Computed values

When In2BP2As (No. 44) is calculated with PBE (remark: without LO-TO splitting), the top optical phonon is 679 cm⁻¹.
We ran SCAN on GeSiO4 (P-3m1) and found that its mean electron mass is 0.50 electron masses.
We ran PW91 on Se (No. 12) (P = 4.5 GPa) (remark: doubtful) and found that its density of states within about 0.2 eV of the Fermi level is 0.165 states/eV per atom.
When AuGa3 (No. 225) is calculated with PET-OMAD-S (machine-learned potential), the volume is 17.4 Å³ per atom.
When AgCrSe2 (R3m) is calculated with PBEsol, the density is 6.518 g/cm³, the mean distance to the nearest neighbour is 2.506 Å, the lattice constant a is 3.683 Å, the lattice constant c is 20.68 Å and the mean distance from the Se site to its first shell of neighbours is 2.577 Å. In the lab, it shows a = 3.69, c = 21.024 Å (4 K, diffraction).
We ran GLLB-SC on Hf3Si3N8 (No. 146) (uniaxial strain ε = +2.25% along [0001]) (remark: doubtful) and found that its mean electron mass is 0.97 electron masses.
We ran PBEsol on Sr2ScTaO6 (P4/mmm) and found that its volume is 13.2 Å³ per atom.
We ran MACE-MPA-0 (machine-learned potential) on Ta5Cr5N12 (No. 150) and found that its energy of formation is -0.78 eV per atom.
We ran LDA on SbVC2 (No. 186) and found that its volume is 13.5 Å³ per atom.
We ran PBEsol on CsLiS (P63/mmc) and found that its bulk modulus is 26 GPa.
When 2H-SiC (No. 186) is calculated with GFN1-xTB (tight binding), the hole mass (harmonic mean over directions) is 1.056 m_e. In the lab, SiC (phase not stated) shows a hole mass of 1 m_e.
We ran HSE06 on Nb2TiVO8 (No. 8) (-0.8% isotropic strain within the (001) plane) and found that its net moment is 0.17 μB per atom.
When Ag3Cu3Sn2 (Pm) (-0.75% uniaxial strain along [010]) is calculated with LDA, the density of states within about 0.2 eV of the Fermi level is 0.268 states/eV per atom, the energy relative to the unstrained cell is 0.376 meV/atom and the uniaxial stress, positive in tension is -0.662 GPa.
When ZrPdS4 (P2/m) (+2.4% biaxial strain in the (100) plane) is calculated with B3LYP, the calculated smallest direct gap is 1.515 eV.
When Sc2YN3 (P-3m1) is calculated with SevenNet-0 (machine-learned potential), the bulk modulus is 189 GPa.
We ran optB88-vdW on Sr2PbSnO6 (No. 12) (+3% isotropic strain within the (001) plane) and found that its calculated band gap is 0.58 eV.
When Y2MnSbO7 (No. 74) is calculated with PBE+U, the energy of formation is -2.96 eV per atom.
When HfO2 (P42/nmc) (+2% biaxial strain in the (001) plane, other dimensions held) is calculated with PBE (remark: without LO-TO splitting), the top optical phonon is 616 cm⁻¹. When unstrained HfO2 (P21/c) is measured, the highest zone-centre phonon is 773 cm⁻¹ (Raman scattering).
We ran PET-OMat-S (machine-learned potential) on IrNi3Si4 (No. 146) and found that its elastic constant C44 is 55.56 GPa.
When GaAlInP3 (No. 1) is calculated with r2SCAN, the energy of formation is -0.53 eV per atom.
When TaMo3S8 (Imm2) (+0.5% uniaxial strain along [010]) is calculated with PBE+D3(BJ), the longest distance from Mo to its first shell of neighbours is 2.411 Å and the mean transverse strain is -0.018 %.
We ran HSEsol on Na2PtC2 (No. 164) and found that its calculated band gap is 0.77 eV.
When YPb2Ge2 (No. 164) is calculated with revPBE, the calculated band gap is 0.00 eV.
When Sc6InN7 (No. 166) is calculated with LDA (remark: doubtful: it includes the strain energy of another functional's geometry), the energy of formation is -2.05 eV per atom.